Calculations on bromine trifluoride (No. 19) with r²SCAN+rVV10 yield a V/N of 15.2 Å³/atom. In the lab, BrF3 (Cmc21) shows a volume of 16.07 Å³/atom (diffraction).

With r²SCAN+rVV10, we obtain for As3 Na1 O12 Sn2 (No. 148) a V/N of 14.0 Å³/atom.

With r2SCAN meta-GGA, we obtain for SrPdC₃ (strontium palladium carbide) (No. 191) a V/N of 15.0 Å³/atom.

With r2SCAN meta-GGA, we obtain for elpasolite Cs₂KInF₆ a V/N of 19.9 Å³/atom.

Calculations on Li2BaSi3 (P6/mmm) with r2SCAN meta-GGA yield a V/N of 18.5 Å³/atom.

Calculations on Ba2YTaO6 (Fm-3m) with r2SCAN meta-GGA yield a V/N of 15.1 Å³/atom.

With HSE06 hybrid DFT, we obtain for the Na-Ca-Bi compound NaCaBi (No. 129) a V/N of 36.6 Å³/atom.

Calculations on Cl6 Na1 Rb2 Sb1 (No. 225) with r²SCAN+rVV10 yield a V/N of 29.6 Å³/atom.